formula  space group  case  theory  remark  result  experiment
bismuth(III) telluride (Bi2Te3)  R-3m  atomically thin sheet, 3-layer-thick film  PBE+D4  -  cleaving energy 0.44 J m-2  -
In3Al2GaN6  Cm  C-on-N substitution (site 4 of 4), sublattice concentration 1/24  DFT (r2SCAN)  doubtful: it includes the strain energy of another functional's geometry  substitutional energy 3.78 eV  -
ordered Ta0.25Nb0.75As0.25P0.75  Cm  (010) surface plane, thickness t = 6.7 Å  DFT-PBEsol  -  near-Fermi-level density of states (DOS, window half-width ≈ 0.2 eV) 0.623 states/eV per atom  -
chromium mononitride (CrN)  P-6m2  (11-20) surface plane, thickness t = 7.9 Å  DFT-PBE  doubtful: it includes the strain energy of another functional's geometry  surface energy σ 2.57 J m-2  -
AlCu  R-3m  (10-11) surface plane, thickness t = 4.8 Å  rev-vdW-DF2  doubtful  near-Fermi-level density of states (DOS, window half-width ≈ 0.2 eV) 0.480 states/eV per atom  -
Ba2CdAs2  Cmc21  (100) surface, 4.6 Å film  DFT-PBEsol  -  average nearest-neighbor distance ⟨d_NN⟩ 2.797 Å; geometric slab thickness excluding atomic radii 6.587 Å; separation of the closest pair of atoms 2.604 Å  -
Ga2AlSb3  P3m1  -  PBE+D3  -  calculated widest gap in the density of states around E_F 0.279 eV; calculated energy gap between occupied and unoccupied states 0.279 eV  -
LaYAl2O6  R32  neutral Al-on-La antisite, 40-atom cell, from the pure elements  SevenNet-l3i5+D3(BJ) (machine-learned potential)  -  E_f 4.78 eV  -
TiCd  P4/nmm  (100) surface plane, thickness t = 7.2 Å  DFT-PBEsol  -  surface energy σ 1.61 J m-2  -
wurtzite ZnO  P63mc  (11-20) surface, 9.9 Å film  Tersoff (force field)  -  surface energy σ 0.64 J m-2  -
IrCoSi4  R-3m  (11-20) surface, 3.9 Å film  MACE-MPA-0 (machine-learned potential)  -  surface energy σ 1.45 J m-2  -
IrPtSi2  P21/m  (010) surface plane, thickness t = 7.2 Å  PW91  doubtful: it includes the strain energy of another functional's geometry  surface energy σ 1.82 J m-2  -
β-silicon nitride  -  (0001) surface plane, thickness t = 4.4 Å  PBE+D3(BJ)  doubtful: it includes the strain energy of another functional's geometry  surface energy σ 3.18 J m-2  Si3N4 (phase not stated): mean surface energy 1.8 J/m² (clean powder)
CrFeN2  P3m1  S-on-N substitution (next to 1 Cr and 3 Fe), 25% S doping  MS2  -  near-Fermi-level density of states (DOS, window half-width ≈ 0.4 eV) 0.454 states/eV per atom; spin polarization near the Fermi level 0.29 %; total spin magnetic moment of the cell 4.851 Bohr magnetons; largest local magnetic moment (spin contribution) 1.859 Bohr magnetons  -
nickel monoaluminide (NiAl)  R-3m  neutral Al vacancy, +1.6% biaxial strain in the (0001) plane (cubic {111}), 32-atom supercell  DFT-PBE  -  mean outward relaxation of the nearest neighbours around the defect -0.025 Å; maximum host-atom displacement 0.061 Å  -
rutile vanadium dioxide  -  (100) surface plane, thickness t = 4.6 Å  DFT-PBE  -  surface energy σ 0.59 J m-2  -
alpha-lead(II) fluoride  Pnma  (010) surface plane, thickness t = 3.9 Å  DFT (r2SCAN)  -  electron affinity 2.00 eV  -
wurtzite boron nitride  -  (11-20) surface plane, thickness t = 6.4 Å  DFT (LDA)  -  calculated min. direct gap 3.897 eV  BN (hexagonal (h-BN), P63/mmc): smallest direct gap 6.4 eV (film, 300 K, photocurrent spectroscopy)
γ-TaNO  -  (001) surface plane, thickness t = 19.2 Å  DFT-PBE  -  electron affinity 4.25 eV  -
FeB-type titanium monosilicide  Pnma  (001) surface plane, thickness t = 4.9 Å  rev-vdW-DF2  -  near-Fermi-level density of states (DOS, window half-width ≈ 0.2 eV) 1.181 states/eV per atom  -
ordered TlGaSe1.5Te0.5  P3m1  Hg-on-Tl substitution (next to 3 Se and 1 Tl), sublattice concentration 1/8  PBE+D3(BJ)  -  cell length a 3.983 Å; lattice constant c 16.43 Å; average of the 4 shortest interatomic distances from the doping site 2.679 Å; volume change per atom -1.217 %  -
cubic niobium monocarbide  -  (001) surface plane, thickness t = 13.3 Å  DFT (LDA)  -  surface energy σ 1.76 J m-2  NbC (Fm-3m): mean surface energy 2.35 J/m²
θ-Al2Cu  I4/mcm  (101) surface plane, thickness t = 7.5 Å  DFT-PBE  -  WF 4.43 eV  -
ordered W0.25Mo0.75TeS0.25Se0.75  Pm  -  rev-vdW-DF2  -  volume 23.0 Å³ per atom  -
PtZnSn2  P-3m1  (11-20) surface plane, thickness t = 8.8 Å  DFT-PBE  -  surface energy σ 0.73 J m-2  -
FeTeS  Pmn21  Bi-on-Te substitution, 12.5% Bi doping  DFT-PBE  doubtful: the moment doesn't fit the electron count, so bands are partly filled on this k-mesh  calculated energy gap between occupied and unoccupied states 0.000 eV  -
HfTiSe2Te2  Pm  Sb substituting for Te (next to 1 Hf and 2 Ti), 1 in 8  DFT (r2SCAN)  -  near-Fermi-level density of states (DOS, window half-width ≈ 0.4 eV) 0.289 states/eV per atom  -
ordered Si0.25Ge0.75O2  C2  In-on-Si substitution, sublattice concentration 1/4  HSE03  -  calculated widest gap in the density of states around E_F 4.383 eV; calculated energy gap between occupied and unoccupied states 0.315 eV; total spin magnetic moment of the cell 1 Bohr magnetons; largest local magnetic moment (spin contribution) 0.322 Bohr magnetons  -
B1 lithium chloride  -  Se-on-Cl substitution, sublattice concentration 1/27  DFT-PBEsol  -  substitutional energy 3.61 eV  -
TiNiSi2  Pmn21  -  DFT-PBE  -  near-Fermi-level density of states (DOS, window half-width ≈ 0.2 eV) 0.379 states/eV per atom  -
Al3As2Sb  P3m1  (11-20) surface plane, thickness t = 6.2 Å  hybrid DFT (HSE06)  -  ionization potential 5.58 eV  -
Ga2NP  R3m  (11-20) surface, 3.5 Å film  DFT (LDA)  -  calculated min. direct gap 2.441 eV  -